DFT results

At the r²SCAN level, orthorhombic samarium chromium sulfide SmCrS₃ (space group Pnma, no. 62) (at 600 K) shows a frequency below which phonons contribute 50% of κ_L in 100 nm grains of 72 cm⁻¹ and a frequency below which phonons contribute 90% of κ_L in 100 nm grains of 218 cm⁻¹.
At the r²SCAN level, 4H-silicon carbide shows an average total dielectric constant (electronic + ionic) of 10.0, a mean polar optical phonon energy of 121 meV and an average phonon energy of 75 meV. In the lab, it shows a static permittivity of 10.2 (4H).
According to r²SCAN+rVV10, GaTe (space group R-3m) (at 300 K) has a lattice thermal conductivity of 9.7 W/mK, a lattice thermal conductivity κ_l in the absence of isotopic disorder of 10 W/mK, a lattice thermal conductivity including grain-boundary scattering (100 nm grains) of 5.0 W/mK, a lattice thermal diffusivity of 7.5 mm²/s, a volumetric heat capacity at constant volume of 1.30 MJ/(m³ K) and an anharmonic phonon linewidth as a percentage of phonon frequency (weighted by heat capacity) of 0.70. As measured, GaTe (C2/m) has a thermal conductivity of 8 W/(m K) (single crystal, 300 K, laser flash).
According to r²SCAN, trigonal LiCaAlF₆ (lithium calcium aluminum fluoride) (space group P3̄1c, no. 163) (at 300 K) has a size of cubic forces relative to harmonic forces in per cent for classical thermal motion of 17, a 100 × τ_4ph⁻¹/τ_total⁻¹ for heat-carrying modes of 7 and a 100 × κ_C/(κ_P + κ_C) of 14.
According to HSE06 + SOC, holes in BaCuSF (space group P4/nmm) has a largest ratio of power factor to scattering time at room temperature of 16 ×10¹⁰ W/(m K² s), a largest ratio of power factor to scattering time at 600 K of 29 ×10¹⁰ W/(m K² s) and a largest ratio of power factor to scattering time at 900 K of 40 ×10¹⁰ W/(m K² s).
At the r²SCAN and HSE06 level, hexagonal lanthanum nickel gallium sulfide La₃NiGaS₇ (space group P6₃, no. 173) shows a static dielectric constant ε_0 of 16.3.
At the r²SCAN+U and HSE06 level, ferrobustamite (Ca₅FeSi₆O₁₈) shows a wavenumber of the most intense infrared band of 940 cm⁻¹, a highest infrared intensity among the vibrational modes of 2074 km/mol, a total infrared absorption intensity of 20713 km/mol and a highest polar LO phonon frequency of 1134 cm⁻¹.
At the HSE06 + SOC level, n-type conduction in orthorhombic barium palladium oxide Ba₂PdO₃ (space group Immm, no. 71) shows a Seebeck coefficient S at T = 900 K and doping concentration 1e+18 cm⁻³ of -681 μV K⁻¹, a Seebeck coefficient S at T = 900 K and doping concentration 1e+19 cm⁻³ of -483 μV K⁻¹, a Seebeck coefficient S at T = 900 K and doping concentration 1e+20 cm⁻³ of -288 μV K⁻¹ and a Seebeck coefficient S at T = 900 K and doping concentration 1e+21 cm⁻³ of -112 μV K⁻¹.
According to HSE06 + SOC, n-type conduction in orthorhombic BaSi₆ON₈ (space group Imm2, no. 44) has a Seebeck coefficient S at room temperature and doping concentration 1e+18 cm⁻³ of -591 μV K⁻¹, a Seebeck coefficient S at room temperature and doping concentration 1e+19 cm⁻³ of -394 μV K⁻¹, a Seebeck coefficient S at room temperature and doping concentration 1e+20 cm⁻³ of -215 μV K⁻¹ and a Seebeck coefficient S at room temperature and doping concentration 1e+21 cm⁻³ of -95 μV K⁻¹.
According to r²SCAN, tetragonal intermetallic BaMn₂Sn₂ (space group I4/mmm, no. 139) has an average phonon frequency of the Ba atoms of 83 cm⁻¹, an average phonon frequency of the Mn atoms of 147 cm⁻¹ and an average phonon frequency of the Sn atoms of 110 cm⁻¹.
At the r²SCAN level, scheelite-type lanthanum arsenate shows a 1D u_rms(La) at 298 K of 0.072 Å, a 1D u_rms(As) at 298 K of 0.065 Å and a 1D u_rms(O) at 298 K of 0.090 Å.
At the r²SCAN level, tetragonal intermetallic Hf₂Ga (space group I4/mcm, no. 140) shows a superconducting gap Δ of 0.23 meV, a superconducting gap spread of 50 %, a London penetration depth λ_L of 59 nm, a coherence length in the superconducting state of 220 nm, an electronic specific heat coefficient γ including electron-phonon enhancement of 9.8 mJ/(K² mol of formula units) and a total density of states at E_F (spin up + spin down) of 0.89 per eV per atom.
At the r²SCAN level, monoclinic Rb₂CO₃ (rubidium carbonate) (space group P2₁/c, no. 14) shows a frequency of the highest phonon mode of 1493 cm⁻¹, a highest zone-centre LO frequency of 1493 cm⁻¹, a mean phonon frequency of 415 cm⁻¹, a Θ_D from the first moment of the phonon DOS of 796 K, a widest gap in the phonon density of states of 456 cm⁻¹ and a zero-point energy of 77.2 meV/atom.
At the r²SCAN level, monoclinic cesium lutetium tungsten oxide CsLuW₂O₈ (space group P2/c, no. 13) (at 600 K) shows a median mean free path of heat carriers of 3.2 nm, a median group velocity v_g of the heat carriers of 1.9 km s⁻¹ and a median relaxation time of heat-carrying phonons of 2.3 ps.
According to r²SCAN and r²SCAN+rVV10, C7H3N2NaO6 (space group P3121) (remark: signs depend on the cell's orientation) has a linear electrooptic coefficient r11 (ionic term) of -0.08 pm/V and a linear electrooptic coefficient r41 (ionic term) of -0.28 pm/V.
According to r²SCAN + SOC, AgCuTiTe3 (space group C2/m) (remark: The undoped crystal's own electrons and holes change the coefficient by 10 μV/K or more up to 10¹⁹ per cm³ at 300 K, up to 10²⁰ at 600 K and up to 10²⁰ at 900 K, and the second set's often at heavier doping and lower temperature too. Those values hang on the gap, and on giving electrons and holes the same relaxation time. r2SCAN usually makes a gap too narrow. HSE06 gives these bands a gap of 0.46 eV) has an intrinsic S at room temperature of 82 μV K⁻¹, an intrinsic S at 600 K of 40 μV K⁻¹ and an intrinsic S at 900 K of 40 μV K⁻¹.
According to HSE06 + SOC, cubic yttrium carbide Y₄C₃ (space group I4̄3d, no. 220) has an intrinsic Seebeck coefficient at 600 K with DOS scattering of 321 μV K⁻¹ and an intrinsic Seebeck coefficient at 900 K with DOS scattering of 293 μV K⁻¹.
According to r²SCAN, orthorhombic cesium copper aluminum fluoride CsCuAlF₆ (space group Pnma, no. 62) has a volume per atom of 14.1 A^3/atom.
According to r²SCAN, marcasite-type osmium ditelluride has a hull distance of 0.0 meV/atom, a cohesive energy of the solid of 4.37 eV/atom, a volumetric mass density of 10.61 g/cm³ and a DFT+SOC formation energy of -0.127 eV/atom.
At the r²SCAN+rVV10 and r²SCAN level, orthorhombic ordered Cd₀.₂Zn₀.₈Te₀.₈S₀.₂ (space group Imm2, no. 44) (remark: signs depend on the cell's orientation) shows a piezoelectric charge constant (d15) of -0.5 pC/N, a piezoelectric charge constant (d24) of 0.8 pC/N, a piezoelectric charge constant (d31) of -0.4 pC/N, a piezoelectric charge constant (d32) of 0.1 pC/N and a piezoelectric charge constant (d33) of 0.6 pC/N.
According to r²SCAN+U, the La 3d5/2 core level of orthorhombic lanthanum ferrite has an E_B referred to the valence-band maximum (VBM) of 829.69 eV.
According to HSE06 + SOC, n-type conduction in cubic Si₃As₄ (space group P4̄3m, no. 215) has a Seebeck coefficient S at room temperature and doping concentration 1e+18 cm⁻³ of -444 μV K⁻¹, a Seebeck coefficient S at room temperature and doping concentration 1e+19 cm⁻³ of -253 μV K⁻¹, a Seebeck coefficient S at room temperature and doping concentration 1e+20 cm⁻³ of -101 μV K⁻¹ and a Seebeck coefficient S at room temperature and doping concentration 1e+21 cm⁻³ of -24 μV K⁻¹.
According to HSE06 + SOC, holes in Hf3ZrS8 (space group R-3m) has a Seebeck coefficient S at room temperature and doping concentration 1e+18 cm⁻³ of 615 μV K⁻¹, a Seebeck coefficient S at room temperature and doping concentration 1e+19 cm⁻³ of 416 μV K⁻¹, a Seebeck coefficient S at room temperature and doping concentration 1e+20 cm⁻³ of 218 μV K⁻¹ and a Seebeck coefficient S at room temperature and doping concentration 1e+21 cm⁻³ of 55 μV K⁻¹.
At the r²SCAN+rVV10 and r²SCAN level, monoclinic K₂SmP₂S₇ (space group C2, no. 5) shows an average LO phonon energy of 23 meV.